DFT results

optB86b-vdW gives orthorhombic Pb2BiNbO6 (space group Amm2) an electron band mass of 0.58 m0.

In the lab, unstrained SnO2 (P42/mnm) shows a volume of 11.92 Å³/atom (diffraction). rigid-ion Morse (force field) predicts that rutile SnO2 (space group P4_2/mnm) (-1.5% uniaxial deformation along [100]) has an atomic volume of 11.9 A^3/atom.

GGA-PBEsol predicts that monoclinic Sc5AlN6 (space group C2/m) (remark: without LO-TO splitting) has an ω_max(Γ) of 685 1/cm.

PBE+D3(BJ) predicts that hexagonal Mo3ReS6Se2 (space group P-6m2) (+1.5% uniaxial deformation along [1-100]) has an atomic volume of 18.0 A^3/atom.

In the lab, unstrained HfS3 (ZrSe3 type, P21/m) shows an optical gap of 2.8 eV (optical absorption). PBE0 gives monoclinic HfS3 (space group P2_1/m) (under biaxial strain of +4.5% in the (001) plane, other dimensions fixed) a calculated electronic band gap of 3.02 eV.

As measured, unstrained Cu2ZnSnS4 (I-4) has a volume of 20.02 Å³/atom (293 K, diffraction). GGA-PBE gives Cu2ZnSnS4 (space group I-4) (+1% biaxial strain in the (001) plane) an atomic volume of 20.7 A^3/atom.

GGA-PBE predicts that B2 CoAl (space group Pm-3m) (remark: without LO-TO splitting) has an ω_max(Γ) of 327 1/cm.

PET-MAD-S 1.6 (machine-learned potential) gives orthorhombic HfNb2TaSi4 (space group Pmm2) a wavenumber of the lowest-lying optical phonon at the Brillouin zone centre (negative if imaginary) of -59.13 1/cm.

rVV10 gives WMoSe2Te2 (space group P-6m2) (+2.25% uniaxial strain along [1-100]) a cell parameter a of 3.523 Å, a c of 13.68 Å, a density ρ of 7.937 g/cm3, a mean nearest-neighbour distance of 2.671 Å, a minimum distance from W to its nearest neighbors of 2.600 Å and a first-shell W bond distance (max.) of 2.620 Å.

PET-OMat-S (machine-learned potential) predicts that orthorhombic ScNbSi2 (space group Pmc2_1) (under biaxial strain of -0.5% in the (001) plane) has an atomic volume of 16.4 A^3/atom.

LAK gives SnSi5C6 (space group Cm) (-1.2% biaxial strain in the (001) plane) a calculated minimum vertical band gap of 3.336 eV.

GGA-PBEsol predicts that monoclinic Ag2HgSiO4 (space group Pc) (+1.6% uniaxial deformation along [010]) has a first-shell Hg bond distance (max.) of 2.434 Å and an average transverse strain of -0.742 %.

In experiments on InP (P63mc), the band gap is 1.42 eV (nanostructure, 300 K, photoluminescence). HSE06@PBE predicts that wurtzite InP has a calculated minimum vertical band gap of 1.131 eV.

Experimentally, unstrained Ga2O3 (beta, monoclinic, C2/m) has an electron mass of 0.28 m_e. GGA-PBE predicts that rhombohedral Ga2O3 (space group R-3c) (lattice fixed to that of Sc2O3) has an electron band mass of 0.11 m0.

PET-MAD-S 1.6 (machine-learned potential) predicts that Cs2Pb2Cl3Br3 (space group Pmmm) has an isotropic shear modulus μ (Hill approximation) of 9.20 GPa, a Hill-averaged Young's modulus of 24.22 GPa, a total-energy difference E − E(ordered P-4m2) of -6.435 meV atom⁻¹, a Poisson's ratio (Voigt–Reuss–Hill average) of 0.316, an isotropic aggregate V_P of 2.805 km/s and a polycrystalline shear wave velocity of 1.455 km/s.

PET-OMAD-S (machine-learned potential) predicts that tetragonal Nb5Sn3 (space group I4/mcm) (remark: without LO-TO splitting) has an ω_max(Γ) of 285 1/cm.

PBE+D3(BJ) gives monoclinic Cd2Zr2P3Cl3 (space group C2/m) an electron band mass of 0.78 m0.

Experiment gives unstrained Sb2Te3 (rhombohedral, R-3m) a highest zone-centre phonon of 165 cm⁻¹ (Raman spectroscopy). PBE+D3(BJ) gives rhombohedral Sb2Te3 (space group R-3m) (under biaxial strain of -1.5% in the (0001) plane) (remark: without LO-TO splitting) an ω_max(Γ) of 172 1/cm.

PBE+D3(BJ) predicts that cubic In4PN3 (space group P-43m) (remark: doubtful) has an empirically estimated Vickers hardness of 5.857 GPa, an isotropic aggregate V_P of 5.057 km/s, a polycrystalline shear wave velocity of 2.526 km/s and a θ_D^el of 320.9 K.

In experiments on Cd2V2O7 (P-1), the volume is 12.79 Å³/atom (296 K, diffraction). r²SCAN gives monoclinic Cd2V2O7 (space group C2/m) an atomic volume of 14.1 A^3/atom.

PET-OMat-S (machine-learned potential) predicts that orthorhombic Y3Sc3FeSb2 (space group Amm2) (+1% uniaxial deformation along [010]) has an atomic volume of 24.6 A^3/atom.

vdW-DF-cx predicts that orthorhombic HfGeSi2O8 (space group Imm2) has an atomic volume of 9.5 A^3/atom.

PBE+D3(BJ) predicts that hexagonal WVS2Te2 (space group P-6m2) (lattice fixed to that of WMoS2Te2) has a calculated electronic band gap of 0.00 eV.

GGA-PBEsol gives CdZn3S3Se (space group R3m) (-0.5% uniaxial strain along [0001]) a total (electronic + ionic) dielectric constant of 9.7.